PET-OMAD-S+D3(BJ) (machine-learned potential) predicts that orthorhombic Al2Ga4N3P3 [C222, no. 21] has a bulk elastic modulus of 126 GPa.

PBE gives F substituting for N (site 3 of 3) in Zr6CN3 [R3] (1 in 9) a unit-cell parameter a of 5.698 Å, a lattice constant c of 15.88 Å, an average bond length at the dopant site (6 nearest neighbors) of 2.413 Å and a relative variation of the volume per atom of 0.912 %.

PBE predicts that Sb substituting for Se in CuAlSSe [Cm] (under -2.25% of biaxial strain in the (11-20) plane (on the ordered crystal's own axes), 1 in 9) has a unit-cell parameter a of 6.573 Å, a unit-cell parameter b of 3.958 Å, a lattice constant c of 6.650 Å, an average bond length at the dopant site (4 nearest neighbors) of 2.581 Å and a relative variation of the volume per atom of 0.567 %.

PET-MAD-S 1.6 (machine-learned potential) gives PtCu3 [C2/m] a ΔH_f of -0.1 eV atom⁻¹. In experiments on PtCu3 (Pm-3m), the formation enthalpy is -43.19 kJ/mol (powder, direct synthesis calorimetry).

PBEsol+D3(BJ) gives a freestanding sheet of monoclinic germanium phosphide [C2/m, no. 12] (2 ML) a calculated electronic band gap of 0.7 eV. Measurements on bulk GeP (C2/m) find a band gap of 0.9 eV.

rigid-ion Morse (force field) gives Sr3Zr2SnO9 [Cmmm] a Debye temperature from elastic constants of 573.2 K.

PBE predicts that monoclinic Sc5InN6 (scandium indium nitride) [C2/m, no. 12] has a shortest interatomic contact of 2.201 Å.

r2SCAN gives the (10-10) surface of 2H-gallium phosphide (10.1 Å thick film) an electron affinity of 3.8 eV. Experiment gives GaP (F-43m) an electron affinity of 4 eV (300 K).

r²SCAN+D3(BJ) gives a freestanding sheet of monoclinic Hf2S3Se5Sn2 [Cm, no. 8] (1L nanosheet) a mean nearest-neighbour (NN) spacing of 2.606 Å, a vertical distance between the top and bottom atoms of 3.394 Å, a unit-cell parameter a of 3.742 Å and a unit-cell parameter b of 12.95 Å.

PBEsol predicts that the (11-20) surface of hexagonal HfMoN2 (hafnium molybdenum nitride) [P-6m2, no. 187] (7.2 Å thick film) has an E_vac − E_F of 3.0 eV.

PBE predicts that a neutral Mo vacancy (VMo) in trigonal HfMoC (hafnium molybdenum carbide) [P3m1, no. 156] (pure-element reservoirs, 27-atom supercell) has an E_f of 3.8 eV.

PBE gives substitutional N on the O site (NO) (site 2 of 5) in B-type scandium oxide [C2/m, no. 12] (1 in every 18 substituted) a net spin magnetisation per cell of 1 μB and a maximum local spin moment of 0.561 μB.

LDA predicts that a neutral H interstitial defect (H(i)) in tetragonal Y-Ti-Ga compound YTi2Ga4 [I4/mmm, no. 139] (pure-element reservoirs, 28-atom supercell) has an E_f of -0.6 eV.

PBE+D3 predicts that the (010) surface of orthorhombic GeO4Si [Cmmm, no. 65] (12.4 Å thick film) has an ionisation energy of 7.8 eV.

PBEsol gives the (100) surface of Ti2CN [Pmmn] (6.0 Å film) a mean nearest-neighbour (NN) spacing of 1.987 Å, a vertical distance between the film's topmost and bottommost nuclei of 4.547 Å and a shortest interatomic contact of 1.950 Å.

PBEsol gives the (100) surface of matlockite (PbFCl) [P4/nmm] (6.1 Å film) a calculated direct band gap of 3.488 eV. When bulk PbFCl (P4/nmm) is measured, the band gap is 5.2 eV (single crystal, reflection spectroscopy).

SCAN predicts that the (11-20) surface of hexagonal-diamond Ge [P63/mmc] (10.0 Å film, hydrogen-capped) has an ionisation energy of 4.6 eV.

PBE predicts that orthorhombic tantalum pentoxide [Pmmn, no. 59] has a calculated electronic band gap of 2.4 eV. In the lab, Ta2O5 (phase not stated) shows a band gap of 4.0 eV (approximate).

HSE06@PBE gives a sheet of CdI2-type MgI2 [P-3m1] (4 layers) an ionisation energy of 7.0 eV.

PBE gives the (010) surface of orthorhombic nickel trialuminide [Pnma, no. 62] (11.1 Å thick film) an average DOS within approximately ±0.2 eV of the Fermi level of 0.363 states/eV per atom.

HSE06@PBE gives the (010) surface of monoclinic Ga2Al3P5 (gallium aluminum phosphide) [Cm, no. 8] (7.7 Å thick film) an electron affinity of 4.0 eV.

MACE-MPA-0 (machine-learned potential) gives the (010) surface of orthorhombic PdNiSi2 (palladium nickel silicide) [Pmc2_1, no. 26] (11.7 Å thick film) a γ_surf of 1.7 J/m2.

MACE-MPA-0 (machine-learned potential) gives tetragonal Sr2ZrTiO6 (strontium zirconium titanium oxide) [P4/mmm, no. 123] a ΔH_f of -3.3 eV atom⁻¹.

PBE+D3(BJ) predicts that a freestanding sheet of monoclinic NbWTe4 (niobium tungsten telluride) [Cm, no. 8] (2 ML) has an E_vac − E_F of 4.9 eV.

PBEsol gives ε-Cu3Sn [Pmmn] an average DOS within approximately ±0.2 eV of the Fermi level of 0.266 states/eV per atom.

PBEsol predicts that the (010) surface of PtCuSn2 [Pnnm] (14.1 Å film) has an average DOS within approximately ±0.2 eV of the Fermi level of 0.505 states/eV per atom.

PBE predicts that a neutral Pt-on-Ni antisite (PtNi) (next to 1 Co, 4 Fe and 7 Pt) in monoclinic Fe-Co-Pt-Ni compound Fe3CoPt5Ni3 [P2/m, no. 10] (calculated in a cell of 24 atoms) has an average DOS within approximately ±0.4 eV of the Fermi level of 0.857 states/eV per atom, a spin polarisation of the electronic states near the Fermi level of -41.68 %, a net spin magnetisation per cell of 30.06 μB and a maximum local spin moment of 3.155 μB.

PBEsol predicts that the (100) surface of NbWO4 [Cmmm] (3.5 Å film) has an E_vac − E_F of 6.0 eV.

PBE gives the (001) surface of rock-salt titanium nitride [Fm-3m, no. 225] (10.5 Å thick film) an average DOS within approximately ±0.2 eV of the Fermi level of 0.414 states/eV per atom.

LDA gives orthorhombic copper diselenide [Pnnm, no. 58] an average volume per atom of 19 A^3/atom. In the lab, it shows a volume of 20.40 Å³/atom (diffraction).

PBE0@PBE predicts that the (11-20) surface of rhombohedral SSeZn2 [R3m, no. 160] (3.9 Å thick film) has a calculated direct band gap of 4.437 eV.

revPBE gives Ti substituting for Al (site 3 of 3) in AlGaN2 [P3m1] (16.7% Ti) (remark: doubtful: the moment doesn't fit the electron count, so bands are partly filled on this k-mesh) a net spin magnetisation per cell of 0.654 μB and a maximum local spin moment of 0.552 μB.